DFT results

formula; space group; system; method; theoretical E_gap [eV]; experiment
HfCo2Cu; P4/mmm, No. 123; -; HSE06 hybrid DFT; 0.00; -
kesterite Cu2ZnSnSe4; I-4; -1% uniaxial strain along [001]; HSE06 hybrid DFT; 0.76; unstrained Cu2ZnSnSe4 (I-4): band gap = 1.0 eV (direct)
4H-SiC; P6_3mc, No. 186; +3% biaxial strain in the (10-10) plane; MN12-SX; 2.87; unstrained SiC (4H, P63mc): band gap = 3.23 eV (indirect)
K2SBr6; Fm-3m; -; HSE06 hybrid DFT; 2.23; -
CsIF6; R-3, No. 148; -1% biaxial strain in the (10-10) plane; HSE06 hybrid DFT; 5.29; -
Cu2MgSiS4; I-42m, No. 121; on the lattice of Cu2CdSiS4; HSE06 hybrid DFT; 2.85; unstrained Cu2MgSiS4 (Pmn21): band gap = 3.2 eV (powder, UV/Vis/NIR diffuse reflectance)
MgHg4Se4Te; I-4m2, No. 119; +1.2% biaxial strain in the (001) plane; HSE06 hybrid DFT; 0.27; -
TiAlRu2; C2/m, No. 12; -; DFT (PBEsol); 0.00; -
Co4As4SeS3; R3, No. 146; -; GW (G0W0 from HSE06); 2.21; -
InAlPAs; P3m1, No. 156; -4.5% uniaxial strain along [1-100]; N12; 1.13; -
Tl3SCl; C2/m, No. 12; -; HISS+SOC; 0.55; -
Cs2LaBiS4; P2/m, No. 10; on the lattice of Rb2LaBiS4; r²SCAN0; 3.29; -
Cs2SrPbCl6; Fm-3m, No. 225; -; DD-RSH-CAM; 6.81; -
In2Te; C2/m; -3% biaxial strain in the (001) plane; HSE06 hybrid DFT; 0.00; -
Mg2Cd3S4Se; R3m, No. 160; +0.75% biaxial strain in the (10-10) plane; DFT (PBEsol); 1.04; -
Sb2S2Te; R-3m, No. 166; +0.75% biaxial strain in the (0001) plane; DD-r²SCANH; 0.98; -
B5N3PAs; Imm2, No. 44; at 6 GPa; TASK; 0.81; -
Zn8SeTe7; P-4m2; -; HSE12; 2.43; -
RbBr3; P-1, No. 2; -; MS-PBEl; 2.21; -
SiTe; Cmc2_1, No. 36; -2% biaxial strain in the (010) plane; GW (G0W0 from r²SCAN); 1.13; unstrained SiTe (amorphous): optical gap = 1.24 eV (mobility edge to mobility edge transition, pump-probe reflectivity)
Hg2OTe; Cm; -; HSE06 hybrid DFT; 0.00; -
AuS; C2/m, No. 12; -2.25% biaxial strain in the (100) plane, other dimensions held; B3PW91; 1.84; -
WMoTe4; Cmm2, No. 35; -; SCAN+rVV10; 1.01; -
InGa3N4; Amm2, No. 38; -; HSE06 hybrid DFT; 1.96; In0.25Ga0.75N (alloy, wurtzite, P63mc): band gap = 2.71 eV (film, spectroscopic ellipsometry)
Ga2Te3; I4_1md, No. 109; -1.5% biaxial strain in the (001) plane; r2SCAN meta-GGA; 1.23; unstrained Ga2Te3 (sphalerite, F-43m): band gap = 1.35 eV (298 K)
Ag2HgGeS4; I-42m, No. 121; -; HSE06 hybrid DFT; 1.26; -
MoAs; P-6m2, No. 187; -1% uniaxial strain along [0001]; optB86b-vdW; 0.00; -
YTaB4; P6/mmm, No. 191; on the lattice of YVB4; DFT-LDA; 0.00; -
Cs5AuO2Te; P4/mmm, No. 123; -; optB88-vdW; 0.91; -
K3TaSe3S; Cm; -; HSEsol; 3.31; -
Lu2Cu2S2TeSe; Cm, No. 8; -; HSE06 hybrid DFT; 1.72; -
BaPbSe2; R-3m, No. 166; -; HSE06 hybrid DFT; 2.27; -